Q: What does r2SCAN meta-GGA give for a (112̄0)-oriented Au₂InSb surface (R3̄m, No. 166) (10.4 Å film)?
A: The mean distance to the nearest neighbour is 2.802 Å, the distance between the film's outermost nuclei is 8.291 Å and the shortest distance between two atoms is 2.756 Å.

Q: What does r2SCAN meta-GGA give for AuAgCs₂Cl₅F (Fmm2, No. 42) (remark: doubtful: two programs disagree under PBEsol)?
A: The electron effective mass is 0.66 electron masses.

Q: What does MS-PBEl give for Ag₆TiZr₂Hf₃ (Cmm2, No. 35)?
A: The density of states within about 0.4 eV of the Fermi level is 0.527 states/eV per atom.

Q: What does HSE06 hybrid DFT give for a (010)-oriented AlIn₂NiIr₂Ti₃ surface (Amm2, No. 38) (6.3 Å film)?
A: The work function is 4.50 eV.

Measurements on undoped Al2Ru (Fddd) find a band gap of 0.3 eV (polycrystal, 95% dense, Arrhenius fit of resistivity above 500 K).
Q: What does DFT (PBEsol) give for Zr substituting for Al (ZrAl) in C54 Al₂Ru (1 in 16)?
A: The calculated widest gap near the Fermi level is 0.250 eV and the calculated gap between filled and empty levels is 0.000 eV.

Q: What does DFT (PBEsol) give for ZrSrGe₂O₇ (C2, No. 5)?
A: The calculated widest gap near the Fermi level is 3.889 eV and the calculated gap between filled and empty levels is 3.889 eV.

Task: estimate the DFT (PBEsol) result for S substituting for O (site 2 of 3) in CsLi2H3O3 (P21/m) (1 in 12).
Answer: substitution energy 2.18 eV

Q: What does TM give for a neutral Rh vacancy (next to 4 Hf, 1 Mg and 3 Zn) in MgHf2Rh4Zn (R-3m) (32-atom cell)?
A: The density of states within about 0.4 eV of the Fermi level is 0.361 states/eV per atom.

Task: estimate the r2SCAN meta-GGA result for As substituting for N in Li8N2Te (I41md) (1 in 8).
Answer: substitution energy -0.21 eV

Task: estimate the r2SCAN+SOC result for Ta4Pt4Si3Ge (Cm).
Answer: formation energy -0.49 eV per atom

Q: What does HSE06 hybrid DFT give for a neutral missing Pt atom (VPt) (site 1 of 4) in AuPt₉Nb₂ (P4/mmm, No. 123) (24-atom cell, from the pure elements) (remark: doubtful: it includes the strain energy of another functional's geometry)?
A: The formation energy is 1.35 eV.

Task: estimate the DFT-LDA result for Ga substituting for Hg (GaHg) (site 1 of 3) in ordered Cd₀.₆₂₅Hg₀.₃₇₅Se₀.₅Te₀.₅ (Pm, No. 6) (1 in 6) (remark: doubtful: it includes the strain energy of another functional's geometry).
Answer: substitution energy 0.01 eV

Task: estimate the SevenNet-l3i5 (machine-learned potential) result for a (112̄0)-oriented BiSnAg surface (R3̄m, No. 166) (9.0 Å film).
Answer: surface energy 0.30 J/m²

Q: What does r2SCAN meta-GGA give for a (110)-oriented ordered NbW₀.₅Mo₀.₅ surface (F4̄3m, No. 216) (4.5 Å film) (remark: doubtful)?
A: The density of states within about 0.2 eV of the Fermi level is 0.898 states/eV per atom.

Q: What does HSE06 hybrid DFT give for a slab model of the (101) surface of IrNb (about 9 Å thick)?
A: The work function is 4.65 eV.

Task: estimate the DFT (PBEsol) result for Ni₇Pt₂Mn₂ (C2/m, No. 12).
Answer: formation energy -0.04 eV per atom

Task: estimate the MACE-MPA-0 (machine-learned potential) result for Al₃Co₃Cu₂Ta (Amm2, No. 38).
Answer: bulk modulus 144 GPa

Q: What does TASK give for a slab model of the (010) surface of InRuZr (about 12 Å thick ({001} on the underlying tetragonal axes), with Cd for the outermost In)?
A: The density of states within about 0.2 eV of the Fermi level is 0.690 states/eV per atom.

Q: What does DFT-LDA give for a neutral missing As atom (VAs) (site 1 of 2) in Ga₆PAs₅ (P31m, No. 157) (36-atom cell)?
A: The calculated widest gap near the Fermi level is 0.229 eV and the calculated gap between filled and empty levels is 0.000 eV.

Task: estimate the MS2 result for ordered Mo₀.₅W₂.₅Si (P4̄m2, No. 115).
Answer: density of states within about 0.4 eV of the Fermi level 0.429 states/eV per atom and energy of mixing from Mo3Si and W3Si in the Pm-3n structure 2.102 meV/atom

Task: estimate the r2SCAN meta-GGA result for Pb substituting for Mo in B2 MoW (Pm-3m) (6.25% Pb).
Answer: density of states within about 0.4 eV of the Fermi level 0.457 states/eV per atom

Experimentally, MgGeO3 (Pbca) has an optical gap of 5.68 eV (polycrystal, 295 K, diffuse reflectance).
Q: What does r2SCAN+rVV10+SOC give for clinoenstatite-type MgGeO₃?
A: The calculated widest gap near the Fermi level is 3.429 eV and the calculated gap between filled and empty levels is 3.429 eV.

Q: What does r2SCAN+D3(BJ)-ATM give for the (010) surface of Mg6Pd5Sn (Immm) (10.0 Å film)?
A: The density of states within about 0.2 eV of the Fermi level is 0.337 states/eV per atom.

Task: estimate the DFT (PBEsol) result for Si substituting for In (SiIn) in InAgYCa (F4̄3m, No. 216) (1 in 8).
Answer: substitution energy -0.31 eV